Computed values

- rock-salt rubidium hydride, neutral vacant rubidium site, 32-atom cell: PBE+D3(BJ) total spin magnetic moment of the cell 0.972 μ_B, highest spin magnetic moment among all atomic sites 0.101 μ_B
- trigonal Cd$_{2}$HgS$_{2}$Se (P3m1): PBE cell parameter a 4.268 angstrom, c lattice constant 10.45 angstrom, density ρ 5.727 g/cc, nearest-neighbor distance averaged over all atoms 2.590 angstrom, shortest interatomic distance d$_{min}$ 2.559 angstrom
- (11-20)-oriented hexagonal YSeH surface (P-6m2), 3.8 Å film: PW91 surface energy γ 0.76 J m⁻²
- palladium, neutral vacancy, 27-atom cell, from the pure elements: PBE E$_{form}$ 1.29 eV; vs expt.: Pd (Fm-3m): vacancy formation energy 1.85 eV (by positron annihilation)
- Na6AgAuO2 (Fm-3m): PBE V/N 20.0 A^3/atom
- trigonal Ti$_{2}$HfCN$_{2}$ (P-3m1), bismuth-for-hafnium substitution, 1 in 4: PBEsol cell parameter a 3.130 angstrom, c lattice constant 7.547 angstrom, average distance from the dopant site to its 6 nearest neighbors 2.334 angstrom, ΔV/V (per-atom volumes) 3.905 %
- (11-20)-oriented trigonal MgMnMo$_{2}$N$_{4}$ surface (P-3m1), 7.1 Å film: PBEsol net magnetic moment μ 0.30 μB/atom
- GaAl4As5 (Cm), S substituting for As (next to 3 Al and 1 Ga), 1 in 15: r2SCAN calculated largest eigenvalue gap in the neighborhood of the Fermi level 1.782 eV, calculated HOMO-LUMO energy gap ΔE$_{HL}$ 0.000 eV
- (11-20)-oriented trigonal CuGaOS surface (P3m1), 5.2 Å film: PBEsol+D3(BJ) (remark: doubtful) workfunction 4.89 eV
- trigonal InGaSSe (P-3m1), 2D sheet, 1 layer: r2SCAN+rVV10 (remark: doubtful) electron affinity (EA) 4.34 eV
- (0 0 1)-oriented monoclinic ordered RuGe$_{0.5}$Si$_{0.5}$ surface (P2$_{1}$), 4.8 Å film: r2SCAN workfunction 4.72 eV
- trigonal MgCdZnO$_{3}$ (P3m1), neutral vacant cadmium site (site 1 of 2), 36-atom cell: r2SCAN0+D4 calculated HOMO-LUMO energy gap ΔE$_{HL}$ 1.241 eV, total spin magnetic moment of the cell 2 μ_B, highest spin magnetic moment among all atomic sites 0.606 μ_B
- CdZnPbO4 (Pmma): PBE enthalpy of formation -1.07 eV/atom
- (11-20)-oriented hexagonal lead sulphide surface (P6$_{3}$mc), 8.2 Å film: r2SCAN ionisation energy 4.77 eV; vs expt.: PbS (Fm-3m): ionisation energy 5 eV (photoemission threshold)
- hexagonal LaCl3 (P63/m), (0001) surface, 4.4 Å film: PBE ionisation energy 8.25 eV
- (1 1 0)-oriented cubic sodium hydride surface (Fm-3m), 11.9 Å film: PBEsol ionisation energy 4.06 eV
- TiTa2VO8 (P2/m): PBEsol mean separation ⟨d⟩ between vanadium and its 6 closest neighbors 2.002 angstrom, mean separation ⟨d⟩ between tantalum and its 6 closest neighbors 2.005 angstrom
- rock-salt CsBr (Fm-3m): LDA V/N 43.3 A^3/atom
- (11-20)-oriented trigonal MnFeNi surface (P3m1), 3.7 Å film: PBE (remark: doubtful) workfunction 4.44 eV
- (0 0 1)-oriented orthorhombic PtSn$_{4}$ surface (Ccce), 12.8 Å film: PBEsol workfunction 4.32 eV; vs expt.: PtSn4 (orthorhombic PtSn4, Ccce): work function 4.7 eV (film, (010) face, photoemission secondary electron cut-off)
- WAlN2 (P3m1), Co substituting for Al, 11.1% Co: PBEsol density of states N(E) averaged over approximately E$_{F}$ ± 0.4 eV 0.475 states/eV per atom
- (0 0 1)-oriented scandium aluminate perovskite surface, 7.5 Å film: PBE electron affinity (EA) 2.84 eV
- trigonal Ga$_{3}$Al$_{3}$N$_{5}$P (P3m1), lead-for-aluminum substitution (site 2 of 3), 1 in 9: PBEsol density of states N(E) averaged over approximately E$_{F}$ ± 0.4 eV 0.088 states/eV per atom
- rhombohedral Mg$_{6}$AsP$_{2}$Br$_{3}$ (R32): PBEsol hole effective mass (harmonic mean over directions) 0.546 m_0, Hill shear modulus 13.35 GPa, Young's modulus (Voigt–Reuss–Hill average) 36.45 GPa, maximum zone-centre vibrational frequency of the computational cell 301.8 cm^-1, formation energy referenced to the P-6m2 phases of Mg$_{2}$PBr and Mg$_{2}$AsBr -1.016 meV/atom, Poisson's ratio (Voigt–Reuss–Hill average) 0.366
- monoclinic sulphur (C2): vdW-DF-cx (remark: doubtful: it relaxed to a cell whose proportions differ from the given one's by over 8%) Hill shear modulus 13.39 GPa, Young's modulus (Voigt–Reuss–Hill average) 34.20 GPa, Poisson's ratio (Voigt–Reuss–Hill average) 0.277, polycrystalline longitudinal sound velocity 4.157 km/s, speed of sound (shear waves, polycrystal) 2.309 km/s, Debye temperature from elastic constants 276.7 K; vs expt.: S (Fddd): Young's modulus 19.5 GPa; S (amorphous, glassy): Poisson's ratio 0.379 (273 K); S (orthorhombic, Fddd): shear modulus 5.3 GPa (single crystal, 298 K, isotropic average); S (α, orthorhombic, Fddd): Debye temperature 527 K (298 K)
- (1 0 0)-oriented TiAl3-type VPt$_{3}$ surface, 5.8 Å film: PBEsol workfunction 5.07 eV
- (0 0 1)-oriented monoclinic GaAlS$_{3}$ surface (C2/m), 13.5 Å film: PBEsol electron affinity (EA) 5.24 eV
- orthorhombic ordered Ta$_{0.5}$Nb$_{0.5}$C (Pmm2), phosphorus-for-carbon substitution (next to 2 Nb and 4 Ta), 1 in 16: PBEsol cell parameter a 2.888 angstrom, b 3.049 angstrom, c lattice constant 5.284 angstrom, average distance from the dopant site to its 6 nearest neighbors 2.420 angstrom, ΔV/V (per-atom volumes) 2.596 %
- trigonal tantalum digermanide (P3$_{2}$12), neutral vacant tantalum site, 27-atom cell, Ta-rich: rev-vdW-DF2 (remark: doubtful: it includes the strain energy of another functional's geometry) E$_{form}$ 1.87 eV
- ThAgPO, (100)-oriented slab, about 8 Å thick (on the ordered crystal's own axes), with Sn for the outermost Th: PBEsol nearest-neighbor distance averaged over all atoms 2.318 angstrom, thickness between the outermost atoms 5.979 angstrom, nearest-neighbour distance from a substitution site to the rest of the slab 2.219 angstrom
- (1 1 0)-oriented zinc-blende gallium(III) nitride surface, 7.9 Å film: PBEsol+D3(BJ) electron affinity (EA) 3.93 eV; vs expt.: GaN (P63mc): electron affinity 4 eV
- rhombohedral germanium monoselenide, 2D sheet, 5 layers: rev-vdW-DF2 (remark: doubtful) workfunction 5.42 eV; vs expt.: GeSe (Pnma): work function 5.27 eV (photoemission)